DFT results

SevenNet-0 (machine-learned potential) gives tetragonal RuIr (space group P4/nmm) a volume of 14.2 Å³ per atom. PBEsol gives In3Ga3Sb5P (space group Cm) a volume of 29.8 Å³ per atom. r2SCAN gives PtZnGe4N4 (space group P42/mcm) a volume of 31.2 Å³ per atom. PET-MAD-S 1.6 (machine-learned potential) predicts that monoclinic ordered Cs0.4Li0.6I (space group C2/m) (P = 6 GPa) has a volume of 30.1 Å³ per atom. PBEsol predicts that orthorhombic Ta3WCo2 (space group Fmm2) has a volume of 14.7 Å³ per atom. HSE06 gives InAl3N2Sb2 (space group Cm) a volume of 20.5 Å³ per atom. PET-OMat-S+D3(BJ) (machine-learned potential) predicts that orthorhombic Cs2SnBr2Cl2I2 (space group Fmmm) has a volume of 37.6 Å³ per atom. HSE06 gives L10 NiPd (space group P4/mmm) a volume of 13.5 Å³ per atom. CHGNet 0.3.0 (machine-learned potential) predicts that LaPdSn (space group P-62m) (+3% uniaxial strain along [11-20]) has a volume of 24.8 Å³ per atom. r2SCAN predicts that tetragonal Ti2Ag (space group I4/mmm) (ε_[100] = -1%, uniaxial) has a volume of 17.0 Å³ per atom. PBEsol predicts that hexagonal Ta3AlB8 (space group P6/mmm) has a volume of 9.0 Å³ per atom. Experimentally, GaAs (F-43m) has a volume of 22.59 Å³/atom (diffraction). BEEF-vdW gives SC16 gallium arsenide a volume of 22.4 Å³ per atom. In the lab, unstrained InN (P63mc) shows a volume of 15.39 Å³/atom (diffraction). HISS predicts that rock-salt InN (space group Fm-3m) (+0.5% uniaxial strain along [111]) has a volume of 12.2 Å³ per atom. r2SCAN+SOC gives RbAgSeTe2 (space group C2/c) a volume of 33.3 Å³ per atom. PBEsol gives TiPd7 (space group I4/mmm) (+1.2% biaxial strain in the (100) plane) a volume of 14.6 Å³ per atom. PBEsol gives monoclinic TlMgInI2Br4 (space group C2) a volume of 34.9 Å³ per atom.